| Compound | Space group | System | Method | Remark | Result | experiment |
|---|---|---|---|---|---|---|
| ZnSi | R-3m | at the lattice parameters of ZnAl | vdW-DF-cx | doubtful | Fermi-surface average of vF 10.94 10⁵ m/s | - |
| CuAl2W | P4/mmm | at the lattice parameters of WPt2Cu | LAK | doubtful | Fermi-surface average of vF 5.480 10⁵ m/s | - |
| InLaAgSr | P4mm | at the lattice parameters of SrMgLaIn | LAK | doubtful | Fermi-surface average of vF 3.121 10⁵ m/s | - |
| SnP3 | Pmm2 | - | r2SCAN meta-GGA | doubtful | Fermi-surface average of vF 5.498 10⁵ m/s | - |
| TiAl | P21/m | - | HSE06 hybrid DFT | doubtful | Fermi-surface average of vF 2.858 10⁵ m/s | - |
| Zr2C (dizirconium carbide) | P-3m1 | - | DFT (PBEsol) | doubtful | Fermi-surface average of vF 2.877 10⁵ m/s | - |
| InAl2 | I4/mmm | - | optB86b-vdW | doubtful | Fermi-surface average of vF 11.31 10⁵ m/s | - |
| CdPd2Pt | P4/mmm | - | DFT (PBEsol) | doubtful | Fermi-surface average of vF 3.621 10⁵ m/s | - |
| SnAlLu | P-6m2 | - | DFT (PBEsol) | doubtful | Fermi-surface average of vF 6.055 10⁵ m/s | - |
| InPd | P63/mmc | - | LDA (VWN) | doubtful | Fermi-surface average of vF 8.522 10⁵ m/s | - |
| ScSr2 | I4/mmm | - | OFR2 | - | Fermi-surface average of vF 1.371 10⁵ m/s | - |
| RuBaTe | P-6m2 | - | HSE06 hybrid DFT | doubtful | Fermi-surface average of vF 3.518 10⁵ m/s | - |
| InAg2Ni | I4/mmm | - | HSE06 hybrid DFT | doubtful | Fermi-surface average of vF 11.07 10⁵ m/s | - |
| dhcp copper | - | - | DFT-LDA | doubtful | Fermi-surface average of vF 9.969 10⁵ m/s | - |
| CsCl-type iron monosilicide | - | - | r2SCAN meta-GGA | - | Fermi-surface average of vF 1.376 10⁵ m/s; Hill-averaged shear modulus GH 130.3 GPa; Young's modulus (Voigt–Reuss–Hill average) 336.5 GPa; elastic stiffness c11 492.3 GPa; elastic stiffness c12 157.4 GPa; elastic stiffness c44 110.0 GPa | FeSi (P213): shear modulus 116.5 GPa (ultrasonic interferometry with synchrotron X-rays), Young's modulus 312 GPa (polycrystal, 273 K, flexural resonance) |
| AuNi2Si | P4/mmm | at the lattice parameters of Ni2AuGa | OFR2 | - | Fermi-surface average of vF 3.089 10⁵ m/s | - |
| CuInSb2 | Cmmm | - | TM | doubtful | Fermi-surface average of vF 8.481 10⁵ m/s | - |
| ZnTi2Hf | P4/mmm | - | HSE06 hybrid DFT | doubtful | Fermi-surface average of vF 3.433 10⁵ m/s | - |
| beta-zirconium monosilicide | Cmcm | biaxial ε∥ = +1%, (010) plane | r2SCAN meta-GGA | doubtful | Fermi-surface average of vF 4.663 10⁵ m/s | - |
| MgCd2Sn | P4/mmm | - | HSE06 hybrid DFT | doubtful | Fermi-surface average of vF 12.01 10⁵ m/s | - |
| CuCd3 | Pmm2 | at the lattice parameters of Ag3Cu | r2SCAN meta-GGA | doubtful | Fermi-surface average of vF 13.41 10⁵ m/s | - |
| IrRuZrSc | F-43m | - | WC | doubtful | Fermi-surface average of vF 3.550 10⁵ m/s | - |
| Ga2AgW | P4/mmm | - | DFT (PBEsol) | doubtful | Fermi-surface average of vF 6.225 10⁵ m/s | - |
| AgAu | Pmmn | - | DFT-LDA | doubtful | Fermi-surface average of vF 9.963 10⁵ m/s | - |
| Au2AgAl | P4/mmm | - | DFT (PBEsol) | doubtful | Fermi-surface average of vF 9.778 10⁵ m/s | - |
| CuLaAs2 | R-3m | - | DFT (PBEsol) | doubtful | Fermi-surface average of vF 5.100 10⁵ m/s | - |
| L12 Ni3Mn | Pm-3m | - | WC | doubtful | Fermi-surface average of vF 2.214 10⁵ m/s | - |
| RuLa2Se | R-3m | - | r2SCAN meta-GGA | doubtful | Fermi-surface average of vF 1.433 10⁵ m/s | - |
| SrZn2In | F-43m | - | DFT-LDA | doubtful | Fermi-surface average of vF 10.04 10⁵ m/s | - |
| AlCuRu2 | P4/mmm | - | LDA (VWN) | doubtful | Fermi-surface average of vF 3.826 10⁵ m/s | - |
| PdNi2Sn | P4/mmm | - | SCAN+rVV10 | - | Fermi-surface average of vF 1.694 10⁵ m/s | - |
| LaBa3 | Cmmm | - | DFT-LDA | doubtful | Fermi-surface average of vF 2.418 10⁵ m/s | - |